Computed values

NH4At in P-43m, (110) surface, 12.3 Å film
functional: HISS
EA: 2.16 eV

Ir2Pt in #164, Pd atom occupying a Pt lattice site (Pd_Pt), 1/9 substitution
functional: r²SCAN
a-axis lattice constant: 2.743 Å
unit-cell parameter c: 6.699 Å
mean dopant-site bond length (CN = 12): 2.756 Å
volume change per atom: -0.160 %

SrY2F8 in #5, (001) surface, 15.4 Å thin film
functional: HSE06
mean nearest-neighbor separation: 2.230 Å
film thickness t from the outermost nuclear positions: 15.16 Å
minimum interatomic distance: 2.098 Å

HfZrMoZn in #99, vanadium atom occupying a Zr lattice site, 1/8 substitution
functional: PET-OMAD-S (machine-learned potential)
energy of substitution: 0.57 eV

LaCu2SnSb, (110)-oriented film, t_film ≈ 9 Å, surface ∥ parent {100}_tet, Ag replacing the outermost Cu
functional: PBEsol
theoretical bandgap energy: 0.00 eV

ZrPdAs in #194, neutral vacancy on the Zr sublattice (V_Zr) (site 2 of 2), 36 atoms per supercell, pure elements as reference
functional: HSE06
remark: doubtful: it includes the strain energy of another functional's geometry
defect formation enthalpy ΔH_f: 2.88 eV

γ′-GaSe in #166
functional: HSE06+D3(BJ)
theoretical bandgap energy: 1.69 eV
measured: GaSe (P-6m2): band gap = 1.91 eV (spectroscopic ellipsometry)

AuO in C2/c, (001) surface, 5.1 Å film
functional: LDA
ionization energy: 6.50 eV

KRuS3 in #166
functional: B3PW91
V/N: 23.7 Å3/atom

InAl3P3As in #1, Ge atom occupying an Al lattice site (Ge_Al) (site 2 of 3), 1/12 substitution
functional: HSE06
remark: doubtful: it includes the strain energy of another functional's geometry
energy of substitution: 2.42 eV

LaRhGa4SiGe in #99
functional: HISS
polycrystalline transverse sound velocity: 2.346 km/s
Debye temperature Θ_D from the average sound velocity: 296.9 K

HfPo in #194, (11-20) surface, 9.3 Å thin film
functional: r²SCAN
mean nearest-neighbor separation: 2.894 Å
film thickness t from the outermost nuclear positions: 8.139 Å
minimum interatomic distance: 2.780 Å